First-principles data

Crystal & Symmetry & Case & Functional & Result & expt. \\
\hline
WSi3C4 & P3m1 & +2.25% biaxial strain in the (0001) plane & DFT (r2SCAN) & cell parameter a 3.162 Å; unit-cell parameter c 20.99 Å; density 5.777 g cm⁻³; average nearest-neighbor distance 1.924 Å; distance from silicon to the closest atom in its first coordination shell 1.889 Å; maximum first-shell bond length around silicon 1.925 Å & - \\
orthorhombic nickel germanide & - & [100] axis strained uniaxially by -0.75% & DFT-PBE & cell parameter a 5.350 Å; cell length b 3.498 Å; unit-cell parameter c 5.843 Å; density 7.976 g cm⁻³; average nearest-neighbor distance 2.350 Å; distance from germanium to the closest atom in its first coordination shell 2.350 Å & NiGe (Pnma): a = 5.381, b = 3.428, c = 5.811 Å (on the paper's own axes) \\
ordered WSe$_{1.5}$Te$_{0.5}$ & P3m1, No. 156 & [1$\bar{1}$00] axis strained uniaxially by +1.2% & rev-vdW-DF2 & cell parameter a 3.388 Å; unit-cell parameter c 13.31 Å; density 9.253 g cm⁻³; average nearest-neighbor distance 2.582 Å; distance from tungsten to the closest atom in its first coordination shell 2.549 Å; maximum first-shell bond length around tungsten 2.727 Å & - \\
NbVO$_{5}$ (niobium vanadium oxide) & Cm, No. 8 & -0.8% (001) biaxial strain & DFT-PBEsol & cell parameter a 12.20 Å; cell length b 3.671 Å; unit-cell parameter c 4.012 Å; density 4.137 g cm⁻³; average nearest-neighbor distance 1.763 Å; distance from niobium to the closest atom in its first coordination shell 1.777 Å & - \\
Sc$_{2}$GaN$_{3}$ (scandium gallium nitride) & P3m1, No. 156 & P3m1 ordered phase, 17% dissimilar pairs & DFT-PBEsol & cell parameter a 3.409 Å; unit-cell parameter c 15.67 Å; density 4.247 g cm⁻³; average nearest-neighbor distance 2.022 Å & - \\
ordered W$_{0.5}$Mo$_{0.5}$S$_{1.5}$Se$_{0.5}$ & P3m1, No. 156 & -0.75% (0001) biaxial strain & PBE+D3(BJ) & cell parameter a 3.157 Å; unit-cell parameter c 12.28 Å; density 7.128 g cm⁻³; average nearest-neighbor distance 2.421 Å; distance from sulfur to the closest atom in its first coordination shell 2.401 Å; maximum first-shell bond length around sulfur 2.402 Å & - \\
ordered Sc$_{0.5}$In$_{0.5}$N & R$\bar{3}$m, No. 166 & -2.4% (0001) biaxial strain & DFT-PBEsol & cell parameter a 3.168 Å; unit-cell parameter c 15.75 Å; density 6.831 g cm⁻³; average nearest-neighbor distance 2.233 Å; distance from indium to the closest atom in its first coordination shell 2.291 Å; maximum first-shell bond length around indium 2.291 Å & - \\
Pt3Ni5Ge3Si5 & Pm & +1% biaxial strain in the (001) plane & DFT-PBEsol & cell parameter a 5.388 Å; cell length b 3.512 Å; unit-cell parameter c 11.54 Å; density 9.407 g cm⁻³; average nearest-neighbor distance 2.346 Å; distance from nickel to the closest atom in its first coordination shell 2.241 Å & - \\